With LDA, we obtain for NaCl-type lanthanum monotelluride a volume of 31.9 Å³/atom. In the lab, LaTe (Fm-3m) shows a volume of 32.91 Å³/atom (diffraction).

With rigid-ion Morse (force field), we obtain for SnSi3O8 (C2/m) a volume of 9.2 Å³/atom.

With GFN1-xTB (tight binding), we obtain for MoSSe (P-3m1, No. 164) (+3% uniaxial strain along [0001]) (remark: doubtful: it relaxed to a cell whose proportions differ from the given one's by over 8%) a volume of 19.6 Å³/atom.

With LDA, we obtain for CoPdSi2 (Pmc21, No. 26) a volume of 12.7 Å³/atom.

Calculations on CdZnSeTe (P3m1, No. 156) (+1.6% uniaxial strain along [11-20]) with Stillinger-Weber (force field) yield a volume of 28.3 Å³/atom.

With PET-OMat-S (machine-learned potential), we obtain for CoAsP (P21, No. 4) a volume of 14.4 Å³/atom.

With rev-vdW-DF2, we obtain for ordered W0.5Mo0.5O3 (P21/m, No. 11) (+1.5% biaxial strain in the (001) plane) a volume of 12.8 Å³/atom.

Calculations on VWO5 (I4mm, No. 107) with PBEsol yield a volume of 16.5 Å³/atom.